Simulation summary

At the PW91 level, CGeSi14 [P-4m2] (remark: doubtful: it includes the strain energy of another functional's geometry) shows a formation energy of 0.08 eV/atom.
According to PET-MAD-S 1.6 (machine-learned potential), Pd2AuHg [Fm-3m] has a formation energy of -0.19 eV/atom.
According to PET-OMat-S (machine-learned potential), Cd4Pb2S3Se3 [P3m1] has a formation energy of -0.53 eV/atom.
At the r2SCAN meta-GGA level, Li2CdSi [P-6m2] shows a formation energy of 0.31 eV/atom.
According to PBE+U, ZnMn3O7 [R-3] has a formation energy of -1.82 eV/atom.
According to DFT (PBEsol), sodium tantalate [R-3] has a formation energy of -2.70 eV/atom. When NaTaO3 (orthorhombic perovskite, Pnma) is measured, the formation enthalpy is -1378 kJ/mol (powder, 298 K, oxide melt solution calorimetry with thermochemical cycle).
According to DFT (PBE), gold(III) oxide [Fdd2] (remark: doubtful: it includes the strain energy of another functional's geometry) has a formation energy of -0.09 eV/atom. In experiments on it, the formation enthalpy is -13 kJ/mol (powder, differential scanning calorimetry of thermal decomposition).
At the DFT (PBEsol) level, MnFe3 [Pm-3m] (remark: doubtful) shows a formation energy of 0.03 eV/atom.